DFT results

With PET-OMat-S (machine-learned potential), we obtain for RuCoNi [I4mm] a frequency of the lowest Γ-point optical mode (negative values denote imaginary frequencies) of 165.2 1/cm.
Calculations on Hg₂SeS [P-4m2] (on the lattice of Cd2SeS) with PET-MAD-S 1.6+D3(BJ) (machine-learned potential) yield a single-crystal elastic constant C44 of 15.81 GPa, a νH of 0.422, a longitudinal wave speed cL in a polycrystal of 3.058 km/s, a speed of sound (shear waves, polycrystal) of 1.123 km/s and a Debye characteristic temperature from elastic data of 127.2 K.
With SevenNet-0 (machine-learned potential), we obtain for LuScTe₂ [R-3m] a formation energy from the elements of -1.2 eV/atom.
With DFT-PBE, we obtain for NiAgCu4Al2 [R3m] (-1.6% uniaxial strain along [11-20]) an atomic volume of 13 Å³/atom.
Calculations on Al₂SeS [R3m] with DFT (LDA) yield a single-crystal elastic constant C13 of 12.85 GPa, a single-crystal elastic constant C33 of 40.48 GPa and a single-crystal elastic constant C44 of 11.25 GPa.
With HSEsol, we obtain for AlN [P6₃/mmc] (+1.5% uniaxial strain along [11-20], other dimensions held) a calculated smallest direct gap of 6.370 eV. In experiments on AlN (F-43m), the smallest direct gap is 5.93 eV (film, spectroscopic ellipsometry).
Calculations on AlB₂N₃ [Fmm2] with rev-vdW-DF2 yield a lattice parameter along the a axis of 2.681 Å, a b-axis length of 6.792 Å, a length of lattice vector c of 14.36 Å, a mass per unit volume of 2.303 g/cc and an average nearest-neighbour interatomic distance of 1.498 Å.
With PBE0@PBE, we obtain for a two-dimensional (2D) nanosheet of Ge₂SeTe (-2% uniaxial strain in its plane, at right angles to a shortest lattice vector) a VBM depth below vacuum of 4.7 eV.
With MACE-MPA-0+D3(BJ) (machine-learned potential), we obtain for K₂NaNb₃O₉ [P3m1] an atomic volume of 13 Å³/atom.
With DFT-PBE, we obtain for rutile-type CoF₂ a net magnetization of 0.0 Bohr magnetons per atom.
Calculations on CoNiCu [P3m1] (-0.8% uniaxial strain along [11-20]) with DFT-PBE yield an atomic volume of 11 Å³/atom.
Calculations on InAuAl₂P₄ [Pmm2] (-2.4% uniaxial strain along [010]) with MACE-MPA-0 (machine-learned potential) yield an E(ε) − E(0) of 2.849 meV/atom and a uniaxial stress (tension positive) of -1.671 GPa.